{"compound": "BaSrPd2Pb6", "space_group": "Amm2", "method": "r²SCAN", "average distance from Ba to its 17 nearest neighbors [Å]": 3.858}
{"compound": "InZn₂AgSr (010) surface", "space_group": "#44", "system": "8.7 Å thick", "method": "r²SCAN", "surface formation energy [J m⁻²]": 0.78}
{"compound": "Pt₂SnZrS₈", "space_group": "#164", "system": "neutral Sn_S center (site 2 of 4), 36-site supercell", "method": "r²SCAN+D3(BJ)", "remark": "doubtful", "net spin magnetic moment per cell [Bohr magnetons]": 0.166, "largest local spin magnetic moment μ_spin [Bohr magnetons]": 0.015}
{"compound": "Pd₅Ti₃", "space_group": "#123", "system": "Cd_Pd center (next to 5 Pd and 5 Ti), 5% Cd substitution", "method": "GGA-PBEsol", "D(E) averaged from about 0.4 eV below to about 0.4 eV above E_F [states/eV per atom]": 0.774}
{"compound": "NbRuCo4", "space_group": "F-43m", "system": "Ir substituting for Co, 1 in 16", "method": "HSE", "remark": "doubtful: the cells may be in different spin or electronic states, so their differences needn't come from the stated change", "D(E) averaged from about 0.4 eV below to about 0.4 eV above E_F [states/eV per atom]": 0.416, "spin polarisation near the Fermi level [%]": -29.92, "net spin magnetic moment per cell [Bohr magnetons]": 34.44, "largest local spin magnetic moment μ_spin [Bohr magnetons]": 2.229}
{"compound": "SnHf₂S₅Se", "space_group": "#156", "system": "Te_Se center, 1-in-4 replacement", "method": "vdW-DF2", "remark": "doubtful: it includes the strain energy of another functional's geometry", "substitution energy E_sub [eV]": 1.02}
{"compound": "Pt4Ag", "space_group": "R-3m", "system": "(10-11) surface, 7.2 Å film", "method": "HSE", "calculated band-gap energy [eV]": 0.00}
{"compound": "Ga₂Pt₄Ca₃ (010) surface", "space_group": "#12", "system": "8.5 Å thick", "method": "r²SCAN", "E_vac − E_F [eV]": 3.72}
{"compound": "RuV₂ (001) surface", "space_group": "#63", "system": "6.3 Å thick", "method": "GGA-PBEsol", "surface formation energy [J m⁻²]": 3.05}
{"compound": "Zn₂MgS₂Se", "space_group": "#8", "system": "In_Mg center, 1-in-6 replacement", "method": "r²SCAN", "a-axis length [Å]": 13.07, "lattice parameter b [Å]": 3.952, "c-axis lattice parameter [Å]": 5.629, "avg. dopant–NN distance (4 neighbors) [Å]": 2.671, "change in cell volume per atom [%]": 1.625}
{"compound": "W₃TaS₂Se₆", "space_group": "#6", "system": "neutral Se_W center (site 2 of 3), supercell size: 24 atoms, reference: pure elements", "method": "PET-OMat-S (machine-learned potential)", "remark": "doubtful: it includes the strain energy of another functional's geometry", "ΔE_f [eV]": 3.75}
{"compound": "Al₂Nb₃C", "space_group": "#213", "method": "SCAN", "calculated gap between the highest occupied and lowest unoccupied levels [eV]": 0.000}
{"compound": "MgSiO₃ ilmenite", "system": "W_Si center, 1-in-8 replacement", "method": "r²SCAN", "remark": "doubtful: the run may have ended in a false, metastable or unconverged electronic or spin state", "substitution energy E_sub [eV]": 4.99}
{"compound": "Al₂CS (110) surface", "space_group": "#122", "system": "8.9 Å thick", "method": "WC", "EA [eV]": 4.06}
{"compound": "Ga₂Hf₅N₃", "space_group": "#166", "system": "neutral Ga_N center (site 1 of 2), 40-site supercell", "method": "GGA-PBEsol", "D(E) averaged from about 0.4 eV below to about 0.4 eV above E_F [states/eV per atom]": 0.365}
{"compound": "GaAl5P3As3", "space_group": "Pm", "system": "neutral As vacancy (site 1 of 3), 24-atom cell", "method": "LDA", "remark": "doubtful", "calculated widest DOS gap near the Fermi level E_F [eV]": 0.534}
{"compound": "Sn₂Au₂Pd (001) surface", "space_group": "#15", "system": "9.8 Å thick", "method": "GGA-PBEsol", "E_vac − E_F [eV]": 4.52}
{"compound": "Ag3Cu4", "space_group": "R3", "system": "Li substituting for Cu (site 1 of 2), 12.5% Li", "method": "GGA-PBEsol", "D(E) averaged from about 0.4 eV below to about 0.4 eV above E_F [states/eV per atom]": 0.289}
{"compound": "CuYMg₁₁", "space_group": "#12", "method": "HSE", "formation energy from the elements [eV atom⁻¹]": -0.04}
{"compound": "MoY₃C₃", "space_group": "#63", "method": "r²SCAN", "formation energy from the elements [eV atom⁻¹]": -0.52}
{"compound": "Rh₃VLa₂As₄", "space_group": "#115", "system": "neutral Hᵢ center, supercell size: 30 atoms, reference: pure elements", "method": "GGA-PBEsol", "ΔE_f [eV]": -0.03}
{"compound": "Ba2SrGa", "space_group": "P4/mmm", "system": "K substituting for Ba, 1 in 16", "method": "SevenNet-0 (machine-learned potential)", "substitution energy E_sub [eV]": 0.73}
{"compound": "ZnNi₂Co", "space_group": "#166", "method": "LDA", "net magnetic moment μ [μB/atom]": 0.63}
{"compound": "CaNb6Sn6", "space_group": "P6/mmm", "system": "Cd substituting for Sn (site 1 of 3), 1 in 12", "method": "r²SCAN", "a-axis length [Å]": 5.775, "c-axis lattice parameter [Å]": 9.815, "avg. dopant–NN distance (6 neighbors) [Å]": 3.016, "change in cell volume per atom [%]": 0.505}
{"compound": "InCrHf₂", "space_group": "#123", "system": "Cd_In center, 1-in-8 replacement", "method": "HSE", "D(E) averaged from about 0.4 eV below to about 0.4 eV above E_F [states/eV per atom]": 0.416}
{"compound": "ZnPbF6", "space_group": "R-3", "method": "PET-MAD-S 1.6 (machine-learned potential)", "average volume per atom [Å³ per atom]": 13.9, "expt.": "volume 13.86 Å³/atom (diffraction)"}
{"compound": "Hf₅Te₄ (110) surface", "space_group": "#87", "system": "7.5 Å thick", "method": "PET-MAD-S 1.6 (machine-learned potential)", "surface formation energy [J m⁻²]": 0.56}
{"compound": "NbLiO₂", "space_group": "#194", "system": "Ru_Nb center, 1-in-8 replacement", "method": "AM05", "remark": "doubtful: it includes the strain energy of another functional's geometry", "substitution energy E_sub [eV]": 5.22}
{"compound": "Mo7Ag", "space_group": "P4/mmm", "system": "neutral Ag-on-Mo antisite (site 3 of 3), 32-atom cell", "method": "r²SCAN+SOC", "D(E) averaged from about 0.4 eV below to about 0.4 eV above E_F [states/eV per atom]": 0.801}
{"compound": "MgCu2P2O8", "space_group": "P1", "system": "neutral P-on-Cu antisite (site 2 of 2), 26-atom cell", "method": "AM05", "remark": "doubtful: the run may have ended in a false, metastable or unconverged electronic or spin state", "net spin magnetic moment per cell [Bohr magnetons]": 0.004, "largest local spin magnetic moment μ_spin [Bohr magnetons]": 0.002}
{"compound": "FeSb₂O₆", "system": "(100) film, thickness ~9 Å, S replacing the outermost O atoms", "method": "HISS", "remark": "doubtful: the run may have ended in a false, metastable or unconverged electronic or spin state", "largest local spin magnetic moment μ_spin [Bohr magnetons]": 4.234}
{"compound": "RhNb₈ (110) surface", "space_group": "#139", "system": "13.7 Å thick", "method": "r²SCAN", "surface formation energy [J m⁻²]": 2.52}